r2SCAN meta-GGA run on CaAu2 (space group Imma, no. 74) finished: V/N = 22.4 Å³/atom [lab value: volume 21.88 Å³/atom (diffraction)]